Within revPBE+D3, rhenium tetraboride [P6$_{3}$/mmc] is found to have a volume of 7.8 Å³/atom. Within DFT-r2SCAN, intermetallic CePt [Cmcm] is found to have a cohesive energy of 6.03 eV per atom. Na$_{3}$VB$_{6}$O$_{13}$ [P2$_{1}$2$_{1}$2$_{1}$] was studied in r²SCAN+D4, where its formation energy equals -2.57 eV/atom. Within DFT-HSE06, rocksalt manganese(II) oxide [Fm$\bar{3}$m] is found to have a lattice constant a of 4.428 Å. In the lab, it shows a = 4.445 Å (rocksalt, 300 K, diffraction).